CrB-type calcium monosilicide by DFT (PBEsol) → E_form -0.58 eV atom⁻¹ [experiment: formation enthalpy = -99.21 kJ/mol (powder, 298 K, Knudsen effusion mass spectrometry and microbalance)]
Zr3Co3Ge2Si (P-6) by MACE-MPA-0 (machine-learned potential) → Voigt–Reuss–Hill shear modulus 80.40 GPa, VRH Young's modulus 208.0 GPa, C11 242.3 GPa, C12 112.0 GPa, C13 139.2 GPa, C33 250.7 GPa
Rb2InAlSe4 (I-42m) by DFT (PBEsol) → mh* (harmonic average over directions) 0.603 m₀, Voigt–Reuss–Hill shear modulus 13.38 GPa, VRH Young's modulus 33.70 GPa, C11 40.65 GPa, C12 11.40 GPa
Hf1 S4 W1 (#65) by DFT (PBEsol) → density 6.801 g/cc, mean distance to the closest neighbouring atom 2.400 Å, a 8.395 Å, lattice constant b 8.499 Å, c 3.357 Å, mean W-site bond distance (CN = 6) 2.388 Å
Ti4Fe2B (Fd-3m) by DFT (PBE) → largest atomic spin magnetic moment 1.330 Bohr magnetons
pyrite-type platinum dibismuthide (#205) by DFT (PBEsol) → a 6.723 Å, density 13.40 g/cc, mean distance to the closest neighbouring atom 2.777 Å, d_min(Pt–any atom) 2.777 Å [experiment: a = 6.69 Å (α cP12), density = 13.526 g/cm³ (pyrite, 298 K)]
CoNi3Si4 (R3), +1% uniaxial strain along [0001] by DFT (PBEsol) → electronic DOS in a window of about ±0.2 eV centered on the Fermi energy 0.281 states/eV per atom, E(ε) − E(0) 0.805 meV atom⁻¹, uniaxial stress (tension positive) 2.269 GPa
Hf1 Li2 Mo1 O6 (#146) by DFT (PBEsol) → calculated electronic band gap 3.13 eV
Cu1 Gd1 La1 O4 (#107) by MACE-MPA-0 (machine-learned potential) → E_form -2.79 eV atom⁻¹
Ca6 Ge1 Sr1 (#123), keeping the SrCa6Pb lattice by DFT (PBEsol) → calculated electronic band gap 0.00 eV
L12 Pt3Zn by DFT (PBE) → electronic DOS in a window of about ±0.2 eV centered on the Fermi energy 0.975 states/eV per atom, Voigt–Reuss–Hill shear modulus 69.27 GPa, VRH Young's modulus 187.5 GPa, C11 271.7 GPa, C12 183.6 GPa, C44 93.81 GPa
ordered ZrGe0.5Si0.5O4 (#82), +2.4% uniaxial strain parallel to [110] by PW91 → E(ε) − E(0) 4.951 meV atom⁻¹, uniaxial stress (tension positive) 6.272 GPa